Simulation summary

PBEsol run on YGa₂ [P6/mmm], +3% axial strain along [0001] at fixed cross-section finished: min. optical phonon freq. at Γ (imag. as negative) = 20.06 cm⁻¹
PBEsol run on NaNbO₂S [P4/mmm] finished: V/N = 15.2 A^3/atom
PW91 run on Mo₃Se₅S, isolated sheet, +1.5% in-plane biaxial strain finished: elastic strain energy = 5.610 meV per atom, mean in-plane stress (σxx + σyy)/2 (negative in compression) = 1.949 N/m
optB88-vdW run on Ga₂AlPAs₂ [I4̄m2], ε_biax = +3% in the (001) plane, all other strains zero finished: elastic strain energy = 18.38 meV per atom, direction-averaged in-plane stress σip (positive for tension) = 3.991 GPa
vdW-DF run on RuCu₃ [P4/mmm] finished: mean density of states in a window of roughly ±0.2 eV centred on EF = 0.868 states/eV per atom, avg. Fermi velocity vF = 4.008 10⁵ m/s
PET-OMat-S (machine-learned potential) run on L12 PtPd₃ [Pm3̄m] finished: V/N = 15.3 A^3/atom
rVV10 run on FeTaS₂Se₂ [P6̄m2] finished: lattice constant a = 3.355 Å, c lattice constant = 12.19 Å, calculated density = 6.416 g cm⁻³, nearest-neighbor distance averaged over all atoms = 2.468 Å
MS2 run on Ge₂SeTe [R3̄m] finished: calculated smallest direct gap = 0.186 eV
GW (G0W0 from PBEsol) run on AlB₂N₃ [P6₃mc], under biaxial strain of -0.5% in the (0001) plane finished: calculated smallest direct gap = 6.622 eV
PBE run on MnFeBr₄, isolated sheet, +4% in-plane uniaxial strain perpendicular to the shortest lattice vector finished: DOS(EF) = 0.778 states/eV per atom, spin polarization near EF = -100 %, largest local spin magnetic moment μ_spin = 4.435 μ_B
PET-OMat-S (machine-learned potential) run on LaOs₃Si₂ [P6/mmm], +2% axial strain along [112̄0] at fixed cross-section finished: elastic strain energy = 5.753 meV per atom, uniaxial normal stress (compression negative) = 5.247 GPa
vdW-DF-cx run on InS [C2/m] finished: V/N = 22.7 A^3/atom; vs measured: InS (Pnnm): volume 23.29 Å³/atom (diffraction)
MACE-MPA-0 (machine-learned potential) run on Ni₄GeSi₃ [R3] finished: V/N = 11.7 A^3/atom
PW91 run on fluorite-type LaH₂ [Fm3̄m], I4/mmm starting geometry finished: calculated band gap = 0.00 eV; vs measured: band gap 0 eV (metallic, no gap)
PBEsol run on CaPb2PSb [P3m1] finished: B0 = 33 GPa
PBE run on L10 AuAg finished: ab-plane ρ × λ = 8.844 10⁻¹⁶ Ω m², (ρλ)_c = 10.28 10⁻¹⁶ Ω m², Poisson's ratio (Hill) = 0.390, longitudinal wave velocity of the polycrystalline aggregate = 3.258 km/s, shear sound speed (polycrystalline) = 1.384 km/s, ΘD (elastic) = 178.4 K
revPBE run on Pt₂Ge [P6₃/mmc], in the Co₂Ge lattice finished: mean density of states in a window of roughly ±0.2 eV centred on EF = 0.416 states/eV per atom
SCAN run on GaAl₅PSb₄As [Pm], under biaxial strain of +1.5% in the (100) plane finished: calculated band gap = 0.56 eV
PET-OMat-S (machine-learned potential) run on ilmenite NiTiO3 [R-3], +2.4% uniaxial strain along [1-100], other dimensions held finished: elastic strain energy = 5.579 meV per atom, uniaxial normal stress (compression negative) = 7.122 GPa
r2SCAN+rVV10 run on ScTeCl, isolated sheet, +1% uniaxial strain along the shortest lattice vector finished: average electron effective mass = 0.86 m_e
PBE+U run on EuPd₂Sb₂ [P4/nmm] finished: lattice constant a = 4.702 Å, c lattice constant = 10.71 Å; vs measured: a = 4.624, c = 10.561 Å
PBE run on YLuO3 [P3m1], -1.5% biaxial strain in the (0001) plane (remark: without LO-TO splitting) finished: ω_max(Γ) = 520 cm⁻¹
PBEsol run on CoPd [R3̄m], under biaxial strain of -1.5% in the (101̄0) plane finished: V/N = 12.6 A^3/atom
PET-MAD-S 1.6 (machine-learned potential) run on Zr5SiN8 [R-3m] finished: E_form = -1.54 eV/atom
SevenNet-l3i5 (machine-learned potential) run on GeSi₃O₈ [P2/m], ε_biax = +3% in the (001) plane, all other strains zero finished: elastic strain energy = 30.02 meV per atom, direction-averaged in-plane stress σip (positive for tension) = 18.17 GPa
PBE run on SrYCo₄C₄ [F222], ε_biax = -3% in the (001) plane, all other strains zero finished: mean density of states in a window of roughly ±0.2 eV centred on EF = 0.647 states/eV per atom
rev-vdW-DF2 run on PtReSe₄ [P3m1], at p = 3 GPa finished: V/N = 20.3 A^3/atom
PET-MAD-S 1.6 (machine-learned potential) run on HgSnSeTe [P4/mmm] finished: c44 = 14.07 GPa, Poisson's ratio (Hill) = 0.312, longitudinal wave velocity of the polycrystalline aggregate = 3.182 km/s, shear sound speed (polycrystalline) = 1.663 km/s, ΘD (elastic) = 182.6 K
r2SCAN run on Zr3Al3C5 [P63/mmc] finished: mean density of states in a window of roughly ±0.4 eV centred on EF = 0.086 states/eV per atom
LDA run on InGa₂AlSb₄ [Cm] finished: E_form = -0.10 eV/atom
GW (G0W0 from PBE) run on InAlSb2 [P-4m2], +1.5% biaxial strain in the (001) plane finished: calculated smallest direct gap = 1.051 eV
PBEsol run on B2 CuZr, under biaxial strain of -1.5% in the (111) plane finished: V/N = 16.6 A^3/atom